Ga3Al3P4As2 (space group #8), Zn at the Ga position (site 3 of 3), substituted fraction x = 1/9; PBEsol; theoretical widest gap near the Fermi level: 1.164 eV; theoretical gap between filled and empty levels: 0.000 eV
In4Ga2SbP5 (space group #5); HISS+SOC; mean electron effective mass: 0.10 electron masses
BaCo2N2 (space group I4/mcm), (101) surface, 10.0 Å film; WC; density of states within about 0.2 eV of the Fermi level: 0.498 states/eV per atom
Cs2NaCrF6 (space group Fm-3m), neutral Cr vacancy, 40-atom cell, from the pure elements; r2SCAN+rVV10 (remark: doubtful: the run may have ended in a false, metastable or unconverged electronic or spin state); formation energy: 12.8 eV
LaIr2B2N (space group #139), Rh at the Ir position, substituted fraction x = 1/10; BEEF-vdW; substitution energy: 0.0 eV
Ta4Nb3 (space group R-3m); optB88-vdW; density of states within about 0.4 eV of the Fermi level: 1.385 states/eV per atom
Zn-In-Ga compound ZnInGa (space group #12); PBEsol; volume: 19 Å³ per atom
RbH4VO2F4 (space group #15), neutral H-site vacancy (site 1 of 2), supercell of 24 atoms; r2SCAN; theoretical widest gap near the Fermi level: 2.796 eV; theoretical gap between filled and empty levels: 0.419 eV
MnRhP (space group Pnma), (001) surface, 7.0 Å film; HSE06; work function: 4.3 eV
Ruddlesden–Popper Sr3Ti2O7 (space group I4/mmm), Mo substituting for Sr (12-fold site), 16.7% Mo; r2SCAN+rVV10 (remark: doubtful); theoretical widest gap near the Fermi level: 1.152 eV [lab value: undoped Sr3Ti2O7 (I4/mmm): band gap = 3.14 eV (powder, UV-visible diffuse reflectance)]
Li3BaNb4O12 (lithium barium niobium oxide) (space group #204), neutral Li-site vacancy, supercell of 40 atoms; r2SCAN; density of states within about 0.4 eV of the Fermi level: 0.120 states/eV per atom
Hg2ZnS3 (space group Cmc21); SevenNet-l3i5 (machine-learned potential); lowest optical phonon at the zone centre (negative if imaginary): 30.06 cm⁻¹
AuSnSb2 (gold tin antimonide) (space group #65), (1 0 0) facet, d_slab = 11.8 Å; PBEsol+D3; work function: 4.1 eV
YAlSi (yttrium aluminum silicide) (space group #109); PBEsol; formation energy: -0.7 eV per atom
H6AlO4Br (space group #15), S at the Br position, substituted fraction x = 1/4; BEEF-vdW; net spin moment of the cell: 1 μB; largest spin moment on one atom: 0.529 μB
1T-titanium ditelluride (space group #164), Sn at the Te position, substituted fraction x = 1/18; HSE06+D3(BJ) (remark: doubtful: it includes the strain energy of another functional's geometry); substitution energy: 1.8 eV